First-principles data

With DFT (PBEsol), we obtain for HfN (P63/mmc) (at 15 GPa) a D(E) averaged from about 0.2 eV below to about 0.2 eV above EF of 0.240 states/eV per atom.
Calculations on hexagonal aluminum nitride (P6_3/mmc) (+1.5% [11-20] uniaxial strain) with PET-MAD-S 1.6 (machine-learned potential) yield a volume of 8.5 A^3/atom. As measured, unstrained AlN (P63mc) has a volume of 10.43 Å³/atom (diffraction).
Calculations on cubic yttrium phosphide (Fm-3m) with revTPSS yield a calculated band gap of 0.00 eV. In the lab, YP (Fm-3m) shows a band gap of 1.0 eV.
Calculations on InScO3 (P63/mmc) with DFT (PBEsol) yield a lattice parameter a of 3.425 Å, a c-axis lattice parameter of 12.51 Å, a mass density of 5.429 g/cm^3, an average nearest-neighbor distance of 2.079 Å, a distance from indium to the closest atom in its first coordination shell of 2.226 Å and a first-shell In bond distance (max.) of 2.226 Å.